β-silver metavanadate in Cm; HSE06; calculated min. direct gap: 2.79 eV; calculated Eg (with SOC): 2.72 eV
Ba₂HgO₃ in R-3m; HSE06; calculated min. direct gap: 3.56 eV; calculated density: 6.39 g/cm^3; energy relative to competing phases: 10 meV atom⁻¹
Ca₂Fe₂N₃ in C2/m; HSE06; calculated min. direct gap: 1.59 eV
tetradymite Bi₂Te₂S; HSE06; calculated min. direct gap: 0.84 eV [expt.: band gap 0.22 eV (polycrystal, from the Seebeck coefficient against temperature)]
ordered In₀.₇₅Ga₀.₂₅N in Cm; HSE06; calculated min. direct gap: 1.06 eV; calculated density: 6.79 g/cm^3; energy relative to competing phases: 102 meV atom⁻¹
CaPtO3 in Cmcm; HSE06; calculated min. direct gap: 3.22 eV; calculated Eg (with SOC): 3.15 eV
Sr₃MgGeN₄ in Pnna; HSE06; calculated min. direct gap: 2.58 eV
lithium cadmium borate in P-1; HSE06; calculated min. direct gap: 4.26 eV
Na2VO3 in C2/c; HSE06; calculated min. direct gap: 3.02 eV
Zn₂Si₂SbAs₃ in C2; HSE06; calculated min. direct gap: 1.38 eV
Ba₅Bi₂O₂ in Cc; HSEsol; calculated min. direct gap: 1.34 eV; calculated density: 6.02 g/cm^3; energy relative to competing phases: 24 meV atom⁻¹
Ca3In2O6 in Pmc21; HSE06; calculated min. direct gap: 3.84 eV; calculated Eg (with SOC): 3.84 eV; calculated density: 5.07 g/cm^3; energy relative to competing phases: 32 meV atom⁻¹
ZnBe₂S₃ in Fdd2; HSE06; calculated min. direct gap: 4.10 eV
tin telluride in Pnma; HSE06; calculated min. direct gap: 0.73 eV [expt.: SnTe (rock salt, Fm-3m): band gap 0.18 eV]
CaYO(BO₃) in Pnma; HSE06; calculated min. direct gap: 6.06 eV
(CH₃NH₃)₂CdI₄ in Cmce; HSE06+D3; calculated min. direct gap: 2.87 eV; calculated density: 3.19 g/cm^3; energy relative to competing phases: 60 meV atom⁻¹